RbCrOF3 (Pbam) by r2SCAN meta-GGA => net spin moment 0.00 μB per atom
NbSe2 (I41/amd) by GGA-PBE => cell volume per atom 22.6 A^3/atom [experimental value: NbSe2 (P-6m2): volume 21.56 Å³/atom (diffraction)]